With r2SCAN+rVV10, we obtain for SbCl₃ [Pnma, orthorhombic] a volume of 28 Å³ per atom.

With DFT-r2SCAN, we obtain for RbSrGe₂ [Cmcm, orthorhombic] a volume of 33 Å³ per atom.

Experimentally, C12H12Br4CuN2 (P-1) has a volume of 12.62 Å³/atom (120 K, diffraction). With r2SCAN+rVV10, we obtain for C₁₂H₁₂Br₄CuN₂ [P1̄, triclinic] a volume of 12 Å³ per atom.

Calculations on ZrRh₃Si₂ [C2/m, monoclinic] with DFT-r2SCAN yield a volume of 15 Å³ per atom.

Calculations on V₆Cr₅Al [Immm, orthorhombic] with DFT-r2SCAN yield a volume of 13 Å³ per atom.

With r2SCAN+U+rVV10, we obtain for RbFe2AuI8 [C2/m] a volume of 41 Å³ per atom.

With DFT-r2SCAN, we obtain for LaScF₆ [Fm3̄m, cubic] a volume of 21 Å³ per atom.

With r2SCAN+rVV10, we obtain for C₁₄H₁₃CoNO₇ [P1̄, triclinic] a volume of 9 Å³ per atom.

With DFT-r2SCAN, we obtain for Fr₃(SO₄)₂ [C2/m, monoclinic] a volume of 21 Å³ per atom.

Calculations on BaAl2Ti2O8 [P-3] with DFT-r2SCAN yield a volume of 16 Å³ per atom.

With DFT-r2SCAN, we obtain for ScTiSe₃ [C2/m, monoclinic] a volume of 23 Å³ per atom.

With DFT-r2SCAN, we obtain for ZrNi6Al [P4/mmm] a volume of 12 Å³ per atom.

Calculations on Ta3Mo2Ir [Cmmm] with DFT-r2SCAN yield a volume of 16 Å³ per atom.

With r2SCAN+U, we obtain for Fe₅O₇F₃ [Pmn2₁, orthorhombic] a volume of 11 Å³ per atom.

With r2SCAN+U, we obtain for MgCdCo2F8 [Cmmm] a volume of 12 Å³ per atom.

In the lab, Ba4OI6 (P63mc) shows a volume of 38.89 Å³/atom (150 K, diffraction). With r2SCAN+rVV10, we obtain for Ba4OI6 [P63mc] a volume of 39 Å³ per atom.

Calculations on Mn₂Pd₈Pt [C2/m, monoclinic] with DFT-r2SCAN yield a volume of 15 Å³ per atom.

Calculations on CeSeS [Immm, orthorhombic] with DFT-r2SCAN yield a volume of 25 Å³ per atom.

When Ca3PbO (Pm-3m) is measured, the volume is 22.77 Å³/atom (diffraction). With DFT-r2SCAN, we obtain for antiperovskite Ca₃PbO [Pm3̄m, cubic] a volume of 23 Å³ per atom.

Calculations on Ca₅Pd₄Pt [P4/mmm, tetragonal] with DFT-r2SCAN yield a volume of 21 Å³ per atom.

Calculations on LaScPd₆ [P4/mmm, tetragonal] with DFT-r2SCAN yield a volume of 17 Å³ per atom.

Calculations on Ca₄Zn₃Al [R3̄m, rhombohedral] with DFT-r2SCAN yield a volume of 25 Å³ per atom.

With DFT-r2SCAN, we obtain for Ru4AgGa5 [P4/mmm] a volume of 14 Å³ per atom.

Calculations on YGeSi [Cmcm] with DFT-r2SCAN yield a volume of 21 Å³ per atom.